At the DFT-PBE level, YInAl2N4 (space group Cm) shows an electron effective mass of 0.20 m_e.

At the DFT-PBEsol level, Bi$_2$Al$_4$O$_9$ (space group #55) (-1% biaxial strain in the (001) plane) shows a volume of 11.8 Å³/atom. Experimentally, unstrained Bi2Al4O9 (Pbam) has a volume of 11.90 Å³/atom (diffraction).

According to DFT-PBEsol, HgMn$_3$S$_2$Te$_2$ (space group #156) has a volume of 26.1 Å³/atom.

According to WC, RuRhNi$_2$Al$_4$ (space group #166) has a density of states within about 0.2 eV of the Fermi level of 0.546 states/eV per atom.

According to DFT-PBEsol, KAgAlF$_5$ (space group #47) has a calculated smallest direct gap of 3.193 eV.

According to MACE-MPA-0 (machine-learned potential), Al4PAs3 (space group Pmm2) (remark: without LO-TO splitting) has a highest zone-center phonon of 390 cm-1.

At the DFT-PBE level, Ag2O (space group Fm-3m) (on the lattice of Na2O) shows a density of states at the Fermi level of 0.667 states/eV per atom, a mean Fermi velocity of 0.972 10⁵ m/s, an elastic constant C11 of 200.5 GPa, an elastic constant C12 of 105.6 GPa and an elastic constant C44 of -9.78 GPa.

At the DFT-r2SCAN level, CaHoV2O6 (space group Pc) (remark: 4f levels left out) shows a calculated gap between filled and empty bands at the mesh's k-points, which can be wider than the band gap (0 if under 0.1 eV) of 0.29 eV.